Simulation summary

crystal & space group & case & theory & calculated bandgap [eV] & lab value \\
\hline
ScYSi2O7 & C2, monoclinic & - & r2SCAN0 & 7.87 & - \\
MoSeTe & P63mc, hexagonal & - & HSE06@PBE & 0.92 & - \\
ScGa3Al2N6 & Cm & - & PBEsol0 & 4.70 & - \\
Na3SbS4 (sodium thioantimonate) & I-43m, cubic & (001) slab, slab thickness = 17.8 Å & HSE06@PBE & 3.10 & - \\
Ni2CuSn & Ama2 & (100) surface, 6.4 Å film & DFT-r2SCAN & 0.00 & - \\
TeS3 & Im-3m, cubic & (111) slab, slab thickness = 6.4 Å & DFT-PBE & 0.00 & - \\
beta-GaS & P63/mmc & sheet, 2 layers & DFT (LDA) & 1.92 & GaS (2H hexagonal, P63/mmc): band gap = 2.7 eV (few layers, 5 layers, spectroscopic imaging ellipsometry) \\
WN2 (tungsten dinitride) & P63/mmc, hexagonal & (11-20) slab, slab thickness = 8.8 Å & rSCAN & 0.00 & - \\
ZrMoTe4 & P21/m, monoclinic & - & rVV10 & 0.00 & - \\
In5AlP6 & Pmm2, orthorhombic & - & GW (G0W0@PBE) & 1.42 & - \\
Al5Ga3N8 & P-4, tetragonal & - & PBE+D3(BJ) & 3.06 & - \\
Ag2Al5 & R-3m, rhombohedral & (11-20) slab, slab thickness = 5.7 Å & DFT-r2SCAN & 0.00 & - \\